DFT results

crystal, space group, case, method, remark, result, observed
cubic PTO, "Pm-3m, no. 221", pressure: 8 GPa, WC, -, volume 12 Å³ per atom, "PbTiO3 (P4mm) at ambient pressure: volume 12.67 Å³/atom (158 K, diffraction)"
indium(I) iodide, "Fm-3m, no. 225", -, PBEsol, -, volume 39 Å³ per atom, InI (Cmcm): volume 37.35 Å³/atom (diffraction)
Mg2ScGa3O8, Cm, "+1.5% biaxial strain in the (001) plane, other dimensions held", PBE, doubtful, hole mass (harmonic mean over directions) 1.066 m_e, -
PbSnSeTe, "P4/mmm, no. 123", "(001) biaxial strain, ε = -2%", PBEsol, -, lattice constant a 4.316 Å; lattice constant c 6.209 Å; density 7.643 g/cm³; mean distance to the nearest neighbour 3.052 Å; shortest distance from Sn to its first shell of neighbours 3.052 Å; longest distance from Sn to its first shell of neighbours 3.105 Å, -
MgZnSSe, P3m1, "+2.4% biaxial strain in the (0001) plane, other dimensions held", PBEsol, -, static dielectric constant 9, -
Ba2SrSn3O9, "P4/mmm, no. 123", -, vdW-DF-cx, doubtful: it includes the strain energy of another functional's geometry, formation energy -2.4 eV per atom, -
BaCaZr2O6, "Amm2, no. 38", -, HSE06@PBE, -, calculated smallest direct gap 5.614 eV, -
Bi2Te2Se, -, "sheet, biaxial in-plane strain ε = -1%", HSE06@PBE, -, electron affinity 4.1 eV, -
W2V2S5Te3, "Cm, no. 8", -, PBE+D3(BJ), -, formation energy -0.7 eV per atom, -
CaMnO3, Pnma, spins alternating (010) planes, PBE, -, calculated smallest direct gap 0.686 eV, CaMnO3 (Pnma): band gap 1.55 eV (onset of optical conductivity)
BaPb3, "R-3m, no. 166", "(0001) biaxial strain, ε = -2.25%", r2SCAN, -, "density of states within about 0.4 eV of the Fermi level 0.458 states/eV per atom; mean in-plane stress, positive in tension -1.599 GPa", -
Ti2V2Si3Hf, "Pmmm, no. 47", -, PBE, -, formation energy -0.4 eV per atom, -
PtFe6Ge2O9, "I-42m, no. 121", -, PBE+U, -, magnetic moment 0.0 μB per atom, -
sillimanite (Al2SiO5), -, "+1.6% equibiaxial strain in (100), other strain components zero", r2SCAN, -, mean distance to the nearest neighbour 1.689 Å; shortest distance from Al to its first shell of neighbours 1.718 Å; longest distance from Al to its first shell of neighbours 1.973 Å, -
ordered InTe0.5S0.5, "R-3m, no. 166", -, r2SCAN, -, volume 26 Å³ per atom, -
MgZn2O3, "Imm2, no. 44", uniaxially strained by +1% along [010], PBE, -, "energy relative to the unstrained cell 0.398 meV/atom; uniaxial stress, positive in tension 1.126 GPa", -
ordered Sc0.5Ga0.5N, "R-3m, no. 166", -, HSE06, -, calculated band gap 2.7 eV, -
Cu2NiAg, "F-43m, no. 216", -, PBE, -, volume 13 Å³ per atom, -
InNaO, "P4/mmm, no. 123", -, MACE-MPA-0 (machine-learned potential), -, elastic Debye temperature 352.5 K, -
CdHgTe2, P3m1, -, r2SCAN+D3(BJ), -, bulk modulus 42 GPa, -
TaV2CN2, "Amm2, no. 38", "(001) biaxial strain, ε = -1.6%", r2SCAN, -, longest distance from Ta to its first shell of neighbours 2.186 Å; strain normal to the (001) plane 0.929 %, -
alpha-PbO2-type stannic oxide, -, uniaxially strained by -2.25% along [100], PET-OMat-S (machine-learned potential), -, "energy relative to the unstrained cell 2.623 meV/atom; uniaxial stress, positive in tension -2.973 GPa", -
rubidium chloride, "Pm-3m, no. 221", "+3% equibiaxial strain in (111), other strain components zero", SevenNet-0+D3(BJ) (machine-learned potential), -, "energy relative to the unstrained cell 7.003 meV/atom; mean in-plane stress, positive in tension 1.119 GPa", -
quartz (silicon dioxide), "P3221, no. 154", uniaxially strained by +1.5% along [1-100], PBEsol, -, lowest optical phonon at the zone centre (negative if imaginary) 114.4 cm⁻¹; mean electronic relative permittivity 2.465; long-wavelength refractive index (mean over directions) 1.570, "unstrained SiO2 (quartz, P3121): refractive index 1.5442 (at 589 nm, 293 K); unstrained SiO2 (α-quartz, P3121): electronic permittivity 2.4"
CoCu, "P-6m2, no. 187", "(10-10) biaxial strain, ε = +0.75%", PBEsol, -, calculated band gap 0.0 eV, -
α-Zn3P2, P42/nmc, -, PBEsol, doubtful: the gap is so narrow that the bands may be inverted, hole mass (harmonic mean over directions) 0.201 m_e, -
ordered AlSe0.5S0.5, "P-6m2, no. 187", "(0001) biaxial strain, ε = -1.2%", PET-OMAD-S+D3(BJ) (machine-learned potential), -, "energy relative to the unstrained cell 2.501 meV/atom; mean in-plane stress, positive in tension -1.563 GPa", -
FeIr6Pt, "P4/mmm, no. 123", -, PBE, -, calculated band gap 0.0 eV, -
NaYBi6, "P4/mmm, no. 123", pressure: 4.5 GPa, PBEsol, -, density of states within about 0.2 eV of the Fermi level 0.451 states/eV per atom, -
LaYH6O6, "P-6, no. 174", "(0001) biaxial strain, ε = -1.2%", HSE06@PBE, -, calculated band gap 5.5 eV, -
Ti3PtSi4, "Pm, no. 6", uniaxially strained by -4.5% along [001], PBEsol, -, volume 14 Å³ per atom, -
MgGeO3, Cm, -, r2SCAN, -, lattice constant a 12.41 Å; lattice constant b 2.970 Å; lattice constant c 6.004 Å; density 4.485 g/cm³; mean distance to the nearest neighbour 1.826 Å; β of the conventional cell 104.1 °, "MgGeO3 (ilmenite, R-3): density 4.97 g/cm³"